First-principles data

PBEsol predicts that MoReO$_6$ (space group P4/mmm, #123) has a volume of 13 Å³ per atom.
PBE gives Ir a volume of 15 Å³ per atom. Experimentally, it has a volume of 14.15 Å³/atom (diffraction).
PBE predicts that Ru$_2$SrBaO$_6$ (space group Amm2, #38) (ε$_{biax}$ = +0.5% in the (010) plane) has a volume of 13 Å³ per atom.
r2SCAN predicts that TiBi$_2$PbO$_6$ (space group R32, #155) (at p = 6 GPa) has a volume of 15 Å³ per atom.